First-principles data

monoclinic Gd2MgIrO6 [P21/c, no. 14] / PBEsol+U (remark: without LO-TO splitting) / highest phonon wavenumber at q = 0 (without LO–TO splitting) 676 1/cm
monoclinic Sr2GaTaO6 [C2/m, no. 12] / r²SCAN (remark: without LO-TO splitting) / highest phonon wavenumber at q = 0 (without LO–TO splitting) 854 1/cm
spinel Lu2MgSe4 / r2SCAN+rVV10 (remark: without LO-TO splitting) / highest phonon wavenumber at q = 0 (without LO–TO splitting) 269 1/cm
orthorhombic Sr2RuO5 [Pnma, no. 62] / r²SCAN (remark: has imaginary modes; without LO-TO splitting) / highest phonon wavenumber at q = 0 (without LO–TO splitting) 748 1/cm
orthorhombic Pb2O(CO3) [P212121, no. 19] / r²SCAN (remark: without LO-TO splitting) / highest phonon wavenumber at q = 0 (without LO–TO splitting) 1460 1/cm
pyrochlore Lu2Ru2O7 / PBEsol+U (remark: without LO-TO splitting) / highest phonon wavenumber at q = 0 (without LO–TO splitting) 731 1/cm
Ba3Hf2S7 [I4/mmm] / r2SCAN+rVV10 (remark: without LO-TO splitting) / highest phonon wavenumber at q = 0 (without LO–TO splitting) 387 1/cm
Heusler Ni2VAl / r²SCAN (remark: without LO-TO splitting) / highest phonon wavenumber at q = 0 (without LO–TO splitting) 340 1/cm
α-PbCl2-type MnF2 / r2SCAN+U (remark: without LO-TO splitting) / highest phonon wavenumber at q = 0 (without LO–TO splitting) 437 1/cm; vs experiment: MnF2 (rutile, antiferromagnetic, P42/mnm): highest zone-centre phonon = 480.5 cm⁻¹ (5 K, Raman scattering)
rhombohedral CdGa4As4Se [R3m, no. 160] / r²SCAN (remark: without LO-TO splitting) / highest phonon wavenumber at q = 0 (without LO–TO splitting) 272 1/cm
triclinic SeF [P1, no. 1] / r2SCAN+rVV10 (remark: without LO-TO splitting) / highest phonon wavenumber at q = 0 (without LO–TO splitting) 650 1/cm
γ-Cu2V2O7 / r²SCAN (remark: without LO-TO splitting) / highest phonon wavenumber at q = 0 (without LO–TO splitting) 954 1/cm